We ran r2SCAN+D3(BJ) on K2Ti4O9 in C2/m and found that its average volume per atom is 13.1 Å3/atom.
We ran SOGGA on MnNi<sub>2</sub>PtW<sub>2</sub> in P4mm (ε<sub>biax</sub> = +0.8% in the (100) plane) and found that its net magnetization is 0.00 Bohr magnetons per atom.
When CsRb2CdF5 in Immm (-1.5% biaxial strain in the (100) plane) is calculated with r²SCAN (remark: doubtful), the directionally averaged hole effective mass (harmonic mean) is 1.950 m0.
When CoNiRhSe<sub>4</sub> in Cm is calculated with r²SCAN, the E<sub>f</sub> is -0.34 eV atom⁻¹.
We ran PBEsol+DMFT on manganese monoselenide in P-3m1 (ε<sub>biax</sub> = -1% in the (0001) plane) and found that its largest persistent d-electron local moment in the paramagnet is 4.741 μB and its maximum equal-time d-shell moment is 4.767 μB.
When FeI<sub>4</sub>Li in P2/m (magnetic ordering: ferromagnetic) is calculated with HSE, the calculated band gap E<sub>g</sub> is 0.87 eV.
We ran GGA-PBEsol on ordered Mg<sub>0.25</sub>Cd<sub>0.25</sub>Hg<sub>0.5</sub>Te in R3m (remark: doubtful: the gap is so narrow that the bands may be inverted) and found that its effective mass of electrons is 0.02 m0.
We ran vdW-DF2 on AgMg<sub>4</sub>Pd<sub>2</sub>Rh in R-3m (remark: doubtful: it includes the strain energy of another functional's geometry) and found that its E<sub>f</sub> is -0.59 eV atom⁻¹.
When AsKNaRb in P6<sub>3</sub>mc (at the lattice parameters of RbKNaSb) is calculated with SevenNet-l3i5 (machine-learned potential), the bulk modulus K is 10 GPa.
We ran HSE on Mg<sub>2</sub>SiTe<sub>4</sub> in I-42m and found that its lattice constant a is 6.623 Å, its lattice parameter c is 11.04 Å, its calculated density is 4.026 g/cm3 and its average nearest-neighbor distance ⟨d<sub>NN</sub>⟩ is 2.595 Å.
We ran rev-vdW-DF2 on ordered TiS<sub>0.75</sub>Se<sub>0.25</sub>Te in P3m1 (at the lattice parameters of Mo<sub>4</sub>S<sub>3</sub>SeTe<sub>4</sub>) and found that its net magnetization is 0.02 Bohr magnetons per atom.
We ran HSE on RuSiZr in Pnma and found that its near-Fermi-level density of states (DOS, window half-width ≈ 0.4 eV) is 0.252 states/eV per atom.
We ran PBEsol+DMFT on ordered Hf<sub>0.5</sub>Ti<sub>0.5</sub>S<sub>0.5</sub>SeTe<sub>0.5</sub> in Pm and found that its largest persistent d-electron local moment in the paramagnet is 0.095 μB, its maximum equal-time d-shell moment is 1.484 μB and its ratio of the quasiparticle effective mass to the band mass is 1.095.
We ran LC-ωPBE on ordered MgSn<sub>0.75</sub>Ge<sub>0.25</sub>As<sub>2</sub> in P1 and found that its calculated band gap E<sub>g</sub> is 5.85 eV.
When In2Ga3As5 in Cm is calculated with PET-OMat-S (machine-learned potential), the Debye temperature from elastic wave velocities is 272.4 K.
When Br<sub>2</sub>ClTi in Amm2 (ε<sub>biax</sub> = -0.5% in the (100) plane) is calculated with HSE06+D3, the calculated minimum direct band gap is 1.705 eV, the strain energy E<sub>s</sub> is 0.337 meV atom⁻¹ and the avg. in-plane stress (+ = tension) is -0.089 GPa.
When B<sub>2</sub>CNi<sub>2</sub>U in I4/mmm (ε_[110] = +2.25%, uniaxial) is calculated with LDA, the near-Fermi-level density of states (DOS, window half-width ≈ 0.4 eV) is 1.095 states/eV per atom and the maximum site-projected spin moment is 0.871 μB.
When GeMoO<sub>4</sub> in Pmmm is calculated with GGA-PBEsol (remark: doubtful), the E − E(I41md ordering) is -18.56 meV atom⁻¹.
We ran r²SCAN on Mn6NiAs2 in P-62m and found that its net magnetization is 2.25 Bohr magnetons per atom.
When Ta2MoPd9 in P4/mmm is calculated with r²SCAN, the net magnetization is 0.35 Bohr magnetons per atom.
When B3Al4As6Bi in Imm2 is calculated with r²SCAN, the E<sub>f</sub> is -0.08 eV atom⁻¹.
When GaMg<sub>2</sub>NiO<sub>6</sub> in R3 (ε<sub>biax</sub> = +1% in the (0001) plane) is calculated with MACE-MPA-0 (machine-learned potential), the strain energy E<sub>s</sub> is 1.575 meV atom⁻¹ and the avg. in-plane stress (+ = tension) is 2.511 GPa.
When S<sub>4</sub>Te<sub>4</sub>VW<sub>3</sub> in Pm is calculated with SOGGA (remark: doubtful: it includes the strain energy of another functional's geometry), the E<sub>f</sub> is -0.49 eV atom⁻¹.
We ran HSE on GeIr in Pnma and found that its average volume per atom is 15.4 Å3/atom. As measured, GeIr (Pnma) has a volume of 15.37 Å³/atom (diffraction).